DFT results

Crystal	Symmetry	Theory	Remark	Magnetic moment [μB/atom]	experiment
manganese tungstate	P2/c	rVV10	in its own antiferromagnetic order	0.0	-
CsCl-type RuAl	-	HSE06+D3	-	0.1	-
K3GdF6	P21/c	vdW-DF-cx	-	0.7	-
Magnéli phase W<sub>18</sub>O<sub>49</sub>	-	LDA	-	0.0	-
rock-salt EuSe	-	BLYP	-	3.5	saturation moment per atom = 3.5 μB (rock salt, 0 K, saturation magnetisation)
BaSm<sub>2</sub>CuO<sub>5</sub>	Pnma, no. 62	B3LYP	in its own antiferromagnetic order; 4f moments left out	0.0	-
Ba<sub>3</sub>NiTa<sub>2</sub>O<sub>9</sub>	P-3m1, no. 164	PBE0	in its own antiferromagnetic order	0.0	-
Ti2AlC MAX phase	P63/mmc	HSE06+D3	-	0.0	-
skutterudite LaOs<sub>4</sub>Sb<sub>12</sub>	-	PBE	-	0.0	-
BaIrO3	Pm-3m	r²SCAN	in its own antiferromagnetic order	0.0	BaIrO3 (C2/m): net moment = 0.006 μB/atom (a weak ferromagnet's, saturated only at 20 T, at 5 K)
full-Heusler Ru<sub>2</sub>VGe	-	r²SCAN	-	0.2	-
infinite-layer LaNiO<sub>2</sub>	-	PBEsol	in its own antiferromagnetic order	0.0	-